Calculated properties

Formula; Space group; Case; Theory; Atomic volume [A^3/atom]; measured
Si; Pm-3m; +0.75% (001) biaxial strain; PET-MAD-S 1.6 (machine-learned potential); 15.9; unstrained Si (Fd-3m): volume = 20.02 Å³/atom (300 K, diffraction)
SrSi4O9; C2; -; r²SCAN; 10.9; -
Cs2SeS2; Cmc21; -2% axial strain in the [001] direction; r²SCAN; 35.4; -
Ag2GeS3; Cc; +3% biaxial strain in the (001) plane; r²SCAN; 22.8; unstrained Ag2GeS3 (Cmc21): volume = 22.06 Å³/atom (diffraction)
CoCa8; Fm-3m; -; SG4; 37.0; -
Al3GaSe6; Cm; +3% biaxial strain in the (001) plane; r²SCAN; 29.2; -
TiMg6O8; Fm-3m; +1% axial strain in the [001] direction; CAM-B3LYP; 9.9; -
GaCuN2Se6; P-31c; -; rev-vdW-DF2; 18.9; -
Nb3Si2; P4/mbm; -2% (110) biaxial strain; PET-OMat-S (machine-learned potential); 15.7; -
ZrSrN2; R-3m; -; SevenNet-0 (machine-learned potential); 14.9; -
HgK2SiTe4; I-42m; +1.5% axial strain in the [001] direction; HSE06; 34.5; -
Ga3Al2As5; I-4m2; -1% biaxial strain in the (001) plane; PBEsol; 22.5; -
NiCoSi4; Pmmn; +3% (100) biaxial strain; PBEsol; 13.1; -
RuTiBaO6; P-31m; 3 GPa; SevenNet-0 (machine-learned potential); 14.8; -
NiCu2Sn4; C2/m; -; HSE06; 19.1; -
C2N2S; Pbca; +2% (100) biaxial strain; rVV10; 17.3; unstrained C2N2S (Pbca): volume = 18.88 Å³/atom (diffraction)
Cu2B2S3Se; Pc; -; PET-OMAD-S (machine-learned potential); 14.4; -
C3Si; Pmma; +4.5% (001) biaxial strain; r2SCAN-L; 8.6; -
Pd4NiCo; Amm2; -; vdW-DF2; 15.5; -
PtRh6; C2/m; +1.6% axial strain in the [010] direction; r2SCAN+rVV10; 13.9; -
AlFe3; Fm-3m; -0.75% axial strain in the [110] direction; LDA; 10.8; -
ScY2LaP4; Imma; Imma ordering, 62% unlike pairs; PET-OMat-S (machine-learned potential); 23.2; -
PdRuSb; F-43m; -; PET-OMat-S (machine-learned potential); 18.9; -
Mo5Ge3; I4/mcm; -1.5% axial strain in the [001] direction; PET-OMAD-S (machine-learned potential); 14.6; -